First-principles data

Within DFT (r2SCAN), Zr4CN3 [R-3m] is found to have an atomic volume of 12.3 Å^3/atom.

SrLa2WO7 [P21/c] was studied in hybrid DFT (HSE06), where its atomic volume equals 14.2 Å^3/atom.

Sr3LaNb3O12 [R3] was studied in DFT (r2SCAN), where its atomic volume equals 13.3 Å^3/atom.

Within DFT (r2SCAN), Mg2MnGa3 [Cmcm] is found to have an atomic volume of 16.9 Å^3/atom.

Within DFT (r2SCAN), LaCuTeS [P21/c] is found to have an atomic volume of 23.8 Å^3/atom. As measured, it has a volume of 23.46 Å³/atom (153 K, diffraction).

Within DFT (r2SCAN), Sc3SnB [Pm-3m] is found to have an atomic volume of 20.1 Å^3/atom. When Sc3SnB (Pm-3m) is measured, the volume is 19.10 Å³/atom (diffraction).

Sc2RuGe2 [P4/mbm] was studied in DFT (r2SCAN), where its atomic volume equals 17.2 Å^3/atom.

Within r2SCAN+U, MgNiGe2O6 [R3] is found to have an atomic volume of 9.7 Å^3/atom.

Cu2AlBS4 [I-4] was studied in r2SCAN+rVV10, where its atomic volume equals 16.0 Å^3/atom.

Fe7Ni2 [Fmmm] was studied in DFT (r2SCAN), where its atomic volume equals 11.6 Å^3/atom.

Within DFT (r2SCAN), Ni2ZrGe [P63/mmc] is found to have an atomic volume of 14.2 Å^3/atom.

LuBi2O4Cl [P4/mmm] was studied in rev-vdW-DF2, where its atomic volume equals 16.5 Å^3/atom. Experiment gives it a volume of 16.18 Å³/atom (diffraction).

Within r2SCAN+D4, Lu2SiI2 [R-3m] is found to have an atomic volume of 30.9 Å^3/atom.

Within DFT (r2SCAN), Ho3Zr2Sn3 [P63/mcm] is found to have an atomic volume of 25.5 Å^3/atom.

BaCuSi [P63/mmc] was studied in rev-vdW-DF2, where its atomic volume equals 24.9 Å^3/atom.

Within DFT (r2SCAN), BaW2O4(PO4)2 [P21/c] is found to have an atomic volume of 13.6 Å^3/atom.